First-principles data

Crystal, Space group, System, measured, Method, Remark, Result
MgYRh, Pnma, "Zn substituting for Mg, 1 in 8", -, mBEEF, doubtful: it includes the strain energy of another functional's geometry, substitution energy E_sub -0.14 eV
NaGeBiTe₃, #156, "neutral point defect Biᵢ, 24-atom cell, chemical potentials of the pure elements", -, BLYP, doubtful: it includes the strain energy of another functional's geometry, ΔE_f 3.70 eV
Pb3CdS2Se2, R-3m, "(11-20) surface, 8.3 Å film", -, r²SCAN, -, calculated smallest valence-to-conduction band gap at the same k-point 1.762 eV
CdHg4Se3Te2, Imm2, "(100) surface, 6.7 Å film", -, LDA, -, conduction band minimum below the vacuum level 4.60 eV
SrNa₂SeS, #12, -, -, r²SCAN, -, ΔE_f -1.71 eV atom⁻¹
SrRuO3, Imma, -, "SrRuO3 (Pnma): net moment 0.324 μB/atom (roughly, extrapolated to 0 K, by SQUID magnetometry, on a single crystal)", GGA-PBEsol, -, net magnetization 0.35 μB per atom
SnPt2SSe5, P3m1, "neutral Se vacancy (site 3 of 5), 36-atom cell, from the pure elements", -, MACE-MPA-0+D3(BJ) (machine-learned potential), -, ΔE_f 1.51 eV
Ba₂Sr₆Au, #225, "(111)-oriented surface, 7.0 Å thick layer", -, HSE03, -, calculated band gap E_g 0.00 eV
ZnInAsTe, R3m, "(11-20) surface, 4.3 Å film", -, r²SCAN, -, conduction band minimum below the vacuum level 3.45 eV
ZrCr₆Ge₆, #191, -, -, GGA-PBEsol, -, volume 13.6 A^3/atom
ordered BaSe₀.₅Te₀.₅, #59, -, -, SevenNet-0 (machine-learned potential), -, volume 40.0 A^3/atom
Ca2Au2PSb, P3m1, -, -, GGA-PBEsol, doubtful, DOS within ~0.4 eV of E_F 0.259 states/eV per atom
AgIn₄AlTe₈, #111, "point defect I_Te (next to 1 Al and 2 In), x_I = 6.25%", -, r²SCAN, -, lattice parameter a 6.366 Å; lattice constant c 12.44 Å; average distance from the dopant site to its 3 nearest neighbors 3.002 Å; change in average atomic volume 1.855 %
Hf₂Ni₂AlSb, #122, "(010)-oriented surface, 10.5 Å thick layer", -, r²SCAN, doubtful: the gap is so narrow that the bands may be crossed or inverted, calculated band gap E_g 0.03 eV
LaIr₂PdAl₄, #166, "(101̄0)-oriented surface, 3.7 Å thick layer", -, PET-OMAD-S (machine-learned potential), -, specific surface energy 1.66 J m-2
BaPt₄B₄, #87, "(001)-oriented surface, 7.0 Å thick layer", -, r²SCAN, "doubtful: the cells may differ in a second way, such as a distortion that only some of them made, so their differences needn't come from the stated change", work function Φ 3.78 eV
K2TlSbCl6, R3, "neutral K vacancy (site 1 of 2), 30-atom cell", -, GGA-PBEsol, "doubtful: the moment doesn't fit the electron count, so bands are partly filled on this k-mesh", total spin magnetic moment of the cell 0.556 μB; highest spin moment of any atom 0.093 μB
NbRu4CuAl4, Amm2, "(010) surface, 6.3 Å film", -, GGA-PBEsol, -, DOS within ~0.2 eV of E_F 0.556 states/eV per atom
ordered BaPdSe₁.₅S₀.₅, #6, -, -, PET-OMat-S+D3(BJ) (machine-learned potential), -, compression modulus 40 GPa
PaO2, Fm-3m, "(311) surface, 8.1 Å film", -, MS-PBEl, -, DOS within ~0.2 eV of E_F 1.472 states/eV per atom
Ag₂SnTiS₄, #31, "(110)-oriented surface, 10.5 Å thick layer", -, HSE, -, IP 5.98 eV
Hf₃Ti₂In, #65, "(010)-oriented surface, 6.6 Å thick layer", -, LDA, -, work function Φ 3.55 eV
Ga₂Al₂B₃P₇, #8, -, -, PBE0, -, calculated largest energy gap near the Fermi level 2.096 eV; calculated energy gap between occupied and unoccupied states 2.096 eV
YZr₁₁, #191, "point defect Hf_Y, 1 in every 4 substituted", -, r²SCAN, -, DOS within ~0.4 eV of E_F 1.154 states/eV per atom
MgNiSi, #129, "(100)-oriented surface, 5.8 Å thick layer", -, PET-OMat-S (machine-learned potential), -, specific surface energy 1.15 J m-2
Fe₃B₂, #127, "(101)-oriented surface, 6.3 Å thick layer", -, GGA-PBEsol, -, work function Φ 4.63 eV
CaMg2Cu4, I4/mcm, -, -, HSE, -, DOS within ~0.4 eV of E_F 0.338 states/eV per atom
Cs₂SnBrI₃, #71, "(100)-oriented surface, 14.4 Å thick layer", -, r²SCAN, -, IP 4.63 eV
Ti₄TaGe₃, #140, "neutral point defect Va_Ta, 32-atom cell, chemical potentials of the pure elements", -, HSE, doubtful: it includes the strain energy of another functional's geometry, ΔE_f 2.10 eV
Ti₃Te, #223, -, -, optB88-vdW, -, volume 17.8 A^3/atom
Ti₂RhCuAl₈, #123, "point defect Hg_Al (next to 5 Al, 2 Rh and 2 Ti), 1 in every 16 substituted", -, optB86b-vdW, doubtful: it includes the strain energy of another functional's geometry, substitution energy E_sub 0.57 eV
NbWSnS6, Cm, "sheet, 1 layer", -, rVV10, -, energy of cleavage 0.43 J m-2